With r²SCANh, we obtain for rhombohedral BC<sub>2</sub>N [R3m, rhombohedral] an average volume per atom of 5.8 A^3/atom.
Experiment gives MgSnN2 (alloy, Fm-3m) a band gap of 2.3 eV. Calculations on rhombohedral MgSnN<sub>2</sub> (magnesium tin nitride) [R-3m, rhombohedral] with DFT-r2SCAN yield a calculated band-gap energy of 2.48 eV.
With DFT-r2SCAN, we obtain for monoclinic K<sub>3</sub>CaMgSbO<sub>6</sub> [C2, monoclinic] a ΔH<sub>f</sub> of -2.18 eV atom⁻¹.
With r²SCAN+U, we obtain for SrAcTi2O6 [Fm-3m] a ΔH<sub>f</sub> of -3.52 eV atom⁻¹.